[r2SCAN] MoTaB, (001)-oriented film, around 8 Å in thickness, indices relative to the ordered structure's axes, outermost Mo exchanged for Ni: work function φ = 4.47 eV
[MACE-MPA-0 (machine-learned potential)] tetragonal Bi2Mg2RbCs (P4mm, #99), V_Bi^0 defect (site 2 of 2), 48-site supercell, all Δμ = 0 relative to the elemental phases: formation energy E_f = 2.30 eV
[PBEsol] NiAuIn2 (P-3m1), (11-20) surface, 6.2 Å film: surface energy γ = 1.01 J m⁻²
[DD-r2SCANH] 4H-SiC, Sn_C defect (site 2 of 2), substitution level 1/36: computed largest energy gap near the Fermi level = 2.047 eV, computed HOMO-LUMO gap = 2.047 eV [measured: undoped SiC (4H, P63mc): band gap = 3.3 eV (indirect)]
[MS-B86bl] triclinic Ga4Cu7Au3 (P-1, #2), V_Ga^0 defect (next to 4 Au and 6 Cu), 28-site supercell, all Δμ = 0 relative to the elemental phases (remark: doubtful: it includes the strain energy of another functional's geometry): formation energy E_f = 1.19 eV
[AM05] PdNiCu2 (R-3m): density of electronic states g(E) within roughly 0.2 eV on either side of the Fermi level = 0.750 states/eV per atom, Fermi-surface average of vF = 3.982 10⁵ m/s, maximum spin magnetic moment on a single atom = 0.040 μB
[PET-OMat-S (machine-learned potential)] Y3GeTe2 (C2/m): V/N = 28.3 A^3/atom
[PBEsol] orthorhombic CoCuLuAsP (C222_1, #20): formation energy = -0.68 eV per atom
[OFR2] orthorhombic Al6Ga2Co (Immm, #71), (110) slab, d_slab = 13.5 Å: density of electronic states g(E) within roughly 0.2 eV on either side of the Fermi level = 0.233 states/eV per atom
[PBEsol] rhombohedral PdCo3Ti4 (R-3m, #166) (remark: without LO-TO splitting): highest-frequency Γ mode without LO–TO splitting = 267 cm-1
[r2SCAN] orthorhombic Al6Cu5Ni (Cmmm, #65), V_Cu^0 defect (site 2 of 3), supercell size: 36 atoms: largest displacement magnitude among host-lattice atoms = 0.125 angstrom
[PBEsol] BaSi4O9 (P-6c2), Cd substituting for Si (6-fold site), 1 in 8: total magnetization of the cell = 2 μB, maximum spin magnetic moment on a single atom = 0.218 μB
[r2SCAN-L] Ta2Ru3 (I4/mmm): density of electronic states g(E) within roughly 0.4 eV on either side of the Fermi level = 0.673 states/eV per atom
[r2SCAN] YCu4Ga6 (P-6m2), Si substituting for Ga (12-fold site), 5.56% Si: density of electronic states g(E) within roughly 0.4 eV on either side of the Fermi level = 0.298 states/eV per atom
[HSE06] orthorhombic Cd3PbSeTe3 (Pmm2, #25): computed largest energy gap near the Fermi level = 1.701 eV, computed HOMO-LUMO gap = 1.701 eV
[PET-OMat-S (machine-learned potential)] cubic Co2SiGe3 (Pn-3m, #224): V/N = 14.6 A^3/atom
[PBEsol] monoclinic Al7InAs7Sb (Cm, #8), Sn_As defect (site 1 of 7), substitution level 1/21: substitution energy = 2.14 eV
[r2SCAN+D4] Zn3SeTe2 (Cc): V/N = 26.2 A^3/atom
[r2SCAN+D3(BJ)] orthorhombic VOF2 (Imm2, #44): computed bandgap = 1.20 eV
[HSE06] Co4PtNiAl2 (C2/m), neutral Co-on-Al antisite, 32-atom cell (remark: doubtful: the cells may be in different spin or electronic states, so their differences needn't come from the stated change): density of electronic states g(E) within roughly 0.4 eV on either side of the Fermi level = 0.275 states/eV per atom, spin polarisation near the Fermi level = -8.70 %, total magnetization of the cell = 34.52 μB, maximum spin magnetic moment on a single atom = 2.157 μB
[LDA] tetragonal CdK2GeO4 (I-4, #82), (100) slab, d_slab = 8.8 Å: EA = 3.90 eV
[PBEsol] tetragonal Cu4Mg2Ca (I4/mmm, #139), V_Ca^0 defect, 28-site supercell, all Δμ = 0 relative to the elemental phases: formation energy E_f = 2.91 eV
[r2SCAN+D3(BJ)] rhombohedral Nb2Ta2HfC5 (R-3m, #166), Ti_Ta defect, substitution level 1/8: substitution energy = -0.91 eV
[HSE06] tetragonal ZnMgO2 (P4/nmm, #129), (100) slab, d_slab = 7.5 Å: EA = 3.23 eV
[WC] rhombohedral Fe2BiLaO6 (R32, #155): computed bandgap = 0.00 eV [measured: Fe2BiLaO6 (orthorhombic perovskite, Pnma): band gap = 2.17 eV (ceramic, UV-Vis-NIR diffuse reflectance)]
[HSE06] cubic Al16Ni7Ti6 (Fm-3m, #225), V_Al^0 defect (12-fold site), 29-site supercell, all Δμ = 0 relative to the elemental phases (remark: doubtful: it includes the strain energy of another functional's geometry): formation energy E_f = 2.42 eV
[HSE12] rhombohedral ScSiSe3 (R-3, #148), 2D slab, 4 monolayers: EA = 4.53 eV
[PBEsol+DMFT] orthorhombic Pd3FeLa2As4 (C222, #21) (remark: not the ground state): largest long-lived d-shell local moment in the paramagnetic state = 2.078 μB, largest unscreened (instantaneous) d-shell local moment = 2.425 μB
[vdW-DF3-opt1] hexagonal AlInLa (P-6m2, #187), (11-20) slab, d_slab = 11.9 Å: density of electronic states g(E) within roughly 0.2 eV on either side of the Fermi level = 0.715 states/eV per atom
[HISS] tetragonal Al2Ag2Sr (I4/mmm, #139), (100) slab, d_slab = 6.5 Å: density of electronic states g(E) within roughly 0.2 eV on either side of the Fermi level = 0.345 states/eV per atom
[vdW-DF-cx] Ga2PdSc3, (101)-oriented film, ~9 Å thick ({310} of the parent cubic lattice): density of electronic states g(E) within roughly 0.2 eV on either side of the Fermi level = 0.771 states/eV per atom
[LDA] orthorhombic GaZn2Ti3 (Cmmm, #65), (100) slab, d_slab = 5.9 Å: density of electronic states g(E) within roughly 0.2 eV on either side of the Fermi level = 1.311 states/eV per atom